Calculated properties

We ran HSE06 on monoclinic BaS₄Ti (C2/c) and found that its calculated smallest direct gap is 2.467 eV.
When the tetragonal Cl₂Cs₂I₂Sn(100) surface (I4/mmm) (13.8 Å film) is calculated with PBEsol+D3, the calculated smallest direct gap is 1.816 eV. Experimentally, bulk Cl2Cs2I2Sn (I4/mmm) has an optical gap of 2.62 eV (powder, diffuse reflectance).
When a (10-10) film of MgSc2SnO6 (about 9 Å thick (on the ordered crystal's own axes)) is calculated with PBEsol, the calculated smallest direct gap is 1.438 eV.
When a sheet of monoclinic Mo₂S₂SeTe (Cm) (2 layers) is calculated with rev-vdW-DF2, the calculated smallest direct gap is 0.891 eV.
When orthorhombic CaN₂Ti (Pmmn) is calculated with HSE06, the calculated smallest direct gap is 1.914 eV.
We ran HSE06 on the tetragonal double perovskite Ba₂O₆TaY(100) surface (11.8 Å film) and found that its calculated smallest direct gap is 4.966 eV. Experiment gives bulk Ba2O6TaY (Fm-3m) a band gap of 4.6 eV (powder, diffuse reflectance).
When InGa2As3 (C2) is calculated with PBEsol (remark: doubtful: the gap is so narrow that the bands may be crossed or inverted), the calculated smallest direct gap is 0.069 eV.
When a (001) film of TiSe2 (about 8 Å thick, with S for the outermost Se) is calculated with HSE06, the calculated smallest direct gap is 0.576 eV.
When the monoclinic Ge₂Sc₂Se₅(010) surface (Cm) (8.2 Å film) is calculated with LDA, the calculated smallest direct gap is 1.452 eV.
When the tetragonal AlIn₄N₅(100) surface (I-4m2) (5.1 Å film) is calculated with TASK (remark: doubtful: the cells may differ in a second way, such as a distortion that only some of them made, so their differences needn't come from the stated change), the calculated smallest direct gap is 1.212 eV.
When a sheet of orthorhombic InS₃Sc (Cmc2₁) (1 layer) is calculated with HSE06+D3, the calculated smallest direct gap is 3.146 eV.
When the trigonal C₄HfSiZr₂(11-20) surface (P3m1) (6.9 Å film) is calculated with HSE06, the calculated smallest direct gap is 1.189 eV.
When the rhombohedral CaHSbZn(11-20) surface (R-3m) (6.5 Å film) is calculated with HISS+SOC, the calculated smallest direct gap is 1.619 eV.
When orthorhombic As₂BaCaCd (Cmc2₁) is calculated with HISS, the calculated smallest direct gap is 1.613 eV and the directional harmonic mean hole mass ⟨1/m_h*⟩⁻¹ is 0.314 m0.
When the orthorhombic CNSTl(010) surface (Pbcm) (10.0 Å film) is calculated with HSE06, the calculated smallest direct gap is 3.175 eV.
When the monoclinic As₂AuIn(010) surface (C2/m) (3.7 Å film) is calculated with HSE06, the calculated smallest direct gap is 0.671 eV.
We ran HSE06 on the tetragonal BiBrSr₄Te₂(100) surface (I4/mmm) (9.9 Å film) and found that its calculated smallest direct gap is 1.681 eV.
We ran optB88-vdW on the tetragonal GaInNa₂Se₄(100) surface (I-4) (16.8 Å film) and found that its calculated smallest direct gap is 1.385 eV.
When the (11-20) surface of CaLaAsSe (R3m) (10.7 Å film) is calculated with PBEsol, the calculated smallest direct gap is 0.516 eV.
We ran PBEsol on the monoclinic Pb₃SSeTe(110) surface (P2₁/m) (7.7 Å film) and found that its calculated smallest direct gap is 1.075 eV.
We ran HISS on Rb2PdH2 (I4/mmm) and found that its calculated smallest direct gap is 2.264 eV.
When tetragonal AgCuIn₂Te₄ (I-42m) is calculated with N12-SX, the calculated smallest direct gap is 0.672 eV.
We ran rVV10 on a sheet of tetragonal H₄IP (P4/nmm) (3 layers) and found that its calculated smallest direct gap is 2.939 eV.
We ran r2SCAN on the orthorhombic AlGa₄PSb₄(100) surface (Imm2) (6.4 Å film) (remark: doubtful: the gap is so narrow that the bands may be crossed or inverted) and found that its calculated smallest direct gap is 0.269 eV.
When the (100) surface of Zn2SiO4 (I-42m) (11.8 Å film) is calculated with r2SCAN, the calculated smallest direct gap is 3.081 eV. As measured, bulk Zn2SiO4 (willemite, R-3) has a band gap of 5.4 eV.
We ran HSE06 on a sheet of trigonal Br₂Sn (P-3m1) (2 layers) and found that its calculated smallest direct gap is 3.084 eV. Experimentally, bulk Br2Sn (Pnma) has a band gap of 3.4 eV (powder, 300 K, diffuse reflectance).
We ran HSE06+D3(BJ) on a sheet of rhombohedral O₁₁Ta₂W₂ (R-3m) (1 layer) and found that its calculated smallest direct gap is 4.415 eV.
We ran PBEsol on the trigonal Cd₂CsKP₂(11-20) surface (P-3m1) (6.6 Å film) and found that its calculated smallest direct gap is 0.627 eV.
When the trigonal BiKS₂(10-10) surface (P-3m1) (14.0 Å film) is calculated with sX-LDA, the calculated smallest direct gap is 2.047 eV. Experiment gives bulk BiKS2 (alloy, Fm-3m) a band gap of 1.23 eV (diffuse reflectance).
When the monoclinic Mg₂N₂Zn(100) surface (C2/m) (13.9 Å film) is calculated with r2SCAN, the calculated smallest direct gap is 0.935 eV.
When the alpha-O₃U(10-10) surface (P-3m1) (13.0 Å film) is calculated with rVV10+U, the calculated smallest direct gap is 1.786 eV. Experimentally, bulk O3U (P21) has a band gap of 2.17 eV (experimental value quoted from Idriss).
When the (001) surface of bromargyrite (AgBr) (14.2 Å film) is calculated with PBEsol, the calculated smallest direct gap is 2.165 eV. In experiments on bulk AgBr (phase not stated), the smallest direct gap is 4.44 eV (4.2 K, exciton peak plus binding energy, optical absorption).